| formula | symmetry | system | method | remark | computed Eg^dir [eV] | measured |
|---|---|---|---|---|---|---|
| NaCl-type RbBr | - | - | GW (G0W0 from PBE) | - | 7.003 | band gap = 7.2 eV |
| zincblende AlAs | - | uniaxial strain ∥ [111]: -0.75% | RPBE | - | 2.005 | unstrained AlAs (F-43m): smallest direct gap = 3.0 eV (300 K) |
| rhombohedral CsLaS2 | R-3m, No. 166 | sheared by +3% between the [0001] and [1-100] axes | PBE+D3 | - | 2.656 | - |
| monoclinic Al3GaO6 | Cm, No. 8 | +1.5% (010) biaxial strain | r²SCAN | - | 4.832 | Al3GaO6 (alloy, R-3c): band gap = 7.88 eV (film, XPS energy-loss onset) |
| Pb2ZrTiO6 | P4mm | - | LDA | - | 2.742 | - |
| trigonal HfS2 | P-3m1, No. 164 | keeping the HfSe2 lattice | LDA (VWN)+SOC | - | 1.744 | - |
| greenockite (CdS) | - | +1% (0001) biaxial strain | GGA-PBE | - | 1.074 | unstrained CdS (greenockite, P63mc): band gap = 2.4 eV |
| rocksalt InN | - | - | GGA-PBE | doubtful: the gap is so narrow that the bands may be crossed or inverted | 0.927 | InN (wurtzite, P63mc): band gap = 0.7 eV (298 K, approximate) |
| wurtzite MgO | P63mc | +0.8% uniaxial strain along [0001] | HSE06@PBE | - | 5.088 | unstrained MgO (rocksalt, Fm-3m): band gap = 7.77 eV (300 K) |
| W2Se3Te | - | 2D sheet | r2SCAN+rVV10 | - | 1.523 | - |
| cubic Na2O | Fm-3m, No. 225 | (110)-plane biaxial strain: +2.4%, cell clamped out of plane | GW (G0W0 from LDA) | - | 3.739 | - |
| SnSe2 | - | 2D sheet, keeping the SnS2 lattice | HSE | - | 1.742 | - |
| trigonal GaAlAs2 | P3m1, No. 156 | - | HSE06@PBE | - | 1.750 | - |
| WSe2 | - | 2D sheet | rSCAN | - | 1.645 | - |
| rhombohedral Li2TaNbO6 | R-3, No. 148 | - | GGA-PBE | - | 3.026 | - |
| tetragonal ScYAl2O6 | P4/mmm, No. 123 | - | GGA-PBE | - | 2.500 | - |